Calculated properties

Calculations on Mg2NiCu in P4/mmm with LDA yield an atomic volume of 14 Å³ per atom.

Calculations on KScS2 in P-3m1 with SCAN yield an atomic volume of 23 Å³ per atom. As measured, KScS2 (R-3m) has a volume of 22.76 Å³/atom (292 K, diffraction).

Calculations on HgInPTe in R3m with HSE06 yield an atomic volume of 30 Å³ per atom.

With revTPSS, we obtain for SrCaPt3Zn in R3m (at 15 GPa) an atomic volume of 17 Å³ per atom.

Calculations on CMo2 in P-3m1 (biaxial ε∥ = +1.5%, (10-10) plane) with HSE06 yield an atomic volume of 13 Å³ per atom.

With r2SCAN, we obtain for GaAl3PBi3 in Cm an atomic volume of 29 Å³ per atom.

With PBEsol, we obtain for MgBeGe2P4 in I-4 an atomic volume of 20 Å³ per atom.

With vdW-DF3-opt1, we obtain for Ga2AlBP4 in P3m1 an atomic volume of 18 Å³ per atom.

With LDA, we obtain for GaBP2 in R3m (biaxial ε∥ = +1%, (0001) plane) an atomic volume of 16 Å³ per atom.

With LDA, we obtain for Y3Te2Se in P-3m1 an atomic volume of 26 Å³ per atom.

Calculations on PdNi2AgSn2 in Cmmm (biaxial ε∥ = +2.4%, (100) plane) with PET-OMat-S (machine-learned potential) yield an atomic volume of 19 Å³ per atom.

With HSE06, we obtain for Pb5ZnS5Te in Cm an atomic volume of 28 Å³ per atom.

With PET-OMAD-S+D3(BJ) (machine-learned potential), we obtain for SrBaPCl in P3m1 an atomic volume of 34 Å³ per atom.

With PET-OMat-S (machine-learned potential), we obtain for ScTa3Nb4 in P4/mmm an atomic volume of 19 Å³ per atom.

Calculations on Sc2C in Pnnm with MACE-MPA-0 (machine-learned potential) (remark: doubtful) yield an atomic volume of 17 Å³ per atom.

Calculations on Cd3HgZn2Se6 in P3m1 with PET-OMat-S (machine-learned potential) yield an atomic volume of 28 Å³ per atom.